DFT results

orthorhombic CaNa$_{4}$H$_{6}$ (Cmcm, #63) was studied in r²SCAN, where its V/N equals 14 A^3/atom.
Within r2SCAN+rVV10, monoclinic CdB$_{12}$H$_{12}$ (Cc, #9) is found to have a V/N of 9 A^3/atom.
monoclinic Ga$_{3}$ZnCa$_{2}$ (Cm, #8) was studied in r²SCAN, where its V/N equals 21 A^3/atom.
Within r²SCAN, rhombohedral Ru$_{3}$V$_{2}$Ge$_{2}$ (R3m, #160) is found to have a V/N of 14 A^3/atom.
orthorhombic CrPd$_{2}$Se$_{2}$ (Ibam, #72) was studied in r²SCAN, where its V/N equals 17 A^3/atom.
cubic Cu$_{3}$BaNa$_{4}$F$_{12}$ (Im$\bar{3}$, #204) was studied in r2SCAN+U, where its V/N equals 13 A^3/atom.
Li3Cd2PtO6 (C2/m) was studied in r²SCAN, where its V/N equals 11 A^3/atom.
La6PuO12 (R-3) was studied in r2SCAN+U, where its V/N equals 17 A^3/atom.
Within r2SCAN+U+rVV10, monoclinic TiGa$_{2}$F$_{6}$ (C2/m, #12) is found to have a V/N of 15 A^3/atom.
monoclinic Fe$_{2}$YI$_{8}$ (C2/m, #12) was studied in r2SCAN+U+rVV10, where its V/N equals 47 A^3/atom.
Within r²SCAN, monoclinic NpCo$_{2}$Ag$_{2}$S$_{6}$ (C2/m, #12) is found to have a V/N of 18 A^3/atom.
MgAg3Ga3 (R-3) was studied in r²SCAN, where its V/N equals 19 A^3/atom.
Ag3ZnF6 (P21/c) was studied in r²SCAN, where its V/N equals 14 A^3/atom.
K3MgIr2O9 (P63/mmc) was studied in r²SCAN, where its V/N equals 13 A^3/atom.
Within r²SCAN, hexagonal IrVSi (P$\bar{6}$m2, #187) is found to have a V/N of 14 A^3/atom.
monoclinic PdNTe (P2$_{1}$/c, #14) was studied in r2SCAN+rVV10, where its V/N equals 22 A^3/atom.
Within r²SCAN, tetragonal AlAu$_{4}$Cu$_{2}$ (I4/mmm, #139) is found to have a V/N of 16 A^3/atom.
monoclinic GaLa$_{4}$PS$_{2}$ (P2/m, #10) was studied in r2SCAN+rVV10, where its V/N equals 27 A^3/atom.
NiGa2O4 (R3m) was studied in r2SCAN+U, where its V/N equals 10 A^3/atom.
VSI (P21/m) was studied in r2SCAN+rVV10, where its V/N equals 25 A^3/atom.
Within r2SCAN+U+rVV10, Tl3MnIn3Cl8 (R-3m) is found to have a V/N of 33 A^3/atom.
Measurements on MoCaBa2O6 (Fm-3m) find a volume of 14.71 Å³/atom (diffraction). monoclinic MoCaBa$_{2}$O$_{6}$ (C2/m, #12) was studied in r²SCAN, where its V/N equals 15 A^3/atom.
Ge$_{2}$Pd$_{2}$Tb (I4/mmm, tetragonal) was studied in r²SCAN, where its V/N equals 18 A^3/atom.
Within r²SCAN, SrSiTeO6 (P-31c) is found to have a V/N of 13 A^3/atom.